Q: What does HSE06+D3 give for ordered InSb0.5As0.5 (I-42d, no. 122)?
A: The volume is 30.2 Å³/atom.

Q: What does r²SCAN give for Ca2BeN2 (C2/m)?
A: The volume is 14.4 Å³/atom.

Q: What does PBE0 give for Ba3La4O9 (R3)?
A: The volume is 19.6 Å³/atom.

Task: estimate the r2SCAN+rVV10 result for BaAl3Si (I4mm, no. 107).
Answer: volume 22.3 Å³/atom

Task: estimate the r2SCAN+rVV10 result for ordered Mg0.2Zn0.8Te (I-4, no. 82).
Answer: volume 29.1 Å³/atom

Task: estimate the r²SCAN result for MgBeO2 (I-42d, no. 122).
Answer: volume 9.0 Å³/atom

Q: What does r2SCAN+rVV10 give for InTi3Se6 (P-3m1)?
A: The volume is 22.4 Å³/atom.

Task: estimate the r2SCANh result for Sr3CdO4 (Pm-3m, no. 221).
Answer: volume 16.0 Å³/atom

Q: What does r²SCAN give for Mn2Fe3Pb (I41/amd, no. 141)?
A: The volume is 14.9 Å³/atom.

Q: What does r2SCAN+rVV10 give for Pb(SeO3)2 (P21/c, no. 14)?
A: The volume is 15.6 Å³/atom.

Q: What does r²SCAN give for Mn2Pt5Ga (Pbam)?
A: The volume is 14.9 Å³/atom.

Task: estimate the r²SCAN result for GdPb (P4/mmm, no. 123).
Answer: volume 28.4 Å³/atom

Q: What does r²SCAN give for Ag2GeSeS2 (Cmc21, no. 36)?
A: The volume is 23.6 Å³/atom.

Task: estimate the r2SCAN+U result for Cu3Co3Te2O12 (R-3, no. 148).
Answer: volume 11.0 Å³/atom

Task: estimate the r2SCAN+D4 result for AsSeS (C2/m, no. 12).
Answer: volume 22.8 Å³/atom

Q: What does r2SCAN+rVV10 give for CdTeI (C2/m, no. 12)?
A: The volume is 37.1 Å³/atom.

Task: estimate the r²SCAN result for Ag2MnGeTe4 (I-42m, no. 121).
Answer: volume 31.4 Å³/atom

Q: What does r²SCAN give for SrTa4O6 (P4/mmm, no. 123)?
A: The volume is 12.7 Å³/atom.

Q: What does rev-vdW-DF2 give for MgPb2 (P63/mmc, no. 194)?
A: The volume is 28.4 Å³/atom.

Task: estimate the r²SCAN result for NaWO3 (Pm-3m).
Answer: volume 11.7 Å³/atom
In experiments on it, the volume is 11.50 Å³/atom (diffraction).

Task: estimate the HSEsol result for Ba3Ga2As4 (Pnma, no. 62).
Answer: volume 28.4 Å³/atom

Q: What does HSE give for CuIn2AsTe2 (I-4m2)?
A: The volume is 29.8 Å³/atom.

Task: estimate the r²SCAN result for LaMgAg (P-62m, no. 189).
Answer: volume 26.3 Å³/atom

Task: estimate the r²SCAN result for CsSH (I4/m, no. 87).
Answer: volume 26.3 Å³/atom

Q: What does r²SCAN give for MgCd2Te3 (Cc, no. 9)?
A: The volume is 34.7 Å³/atom.

Q: What does HSE give for Cu2InGaO4 (P-3m1, no. 164)?
A: The volume is 12.3 Å³/atom.

Task: estimate the HSEsol result for Ba4PdO6 (R-3c, no. 167).
Answer: volume 16.7 Å³/atom

Q: What does r²SCAN give for LaYBi (P4/nmm, no. 129)?
A: The volume is 32.9 Å³/atom.

Task: estimate the r²SCAN result for CoAl3O6 (R3, no. 146).
Answer: volume 8.5 Å³/atom

Task: estimate the rev-vdW-DF2 result for Cu2TiTe3 (C2/m, no. 12).
Answer: volume 23.2 Å³/atom
In experiments on it, the volume is 23.34 Å³/atom (diffraction).

Q: What does r2SCAN+rVV10 give for AgIn5S8 (R-3m, no. 166)?
A: The volume is 22.8 Å³/atom.

Q: What does r²SCAN give for Ag2TiIn (Fm-3m, no. 225)?
A: The volume is 18.1 Å³/atom.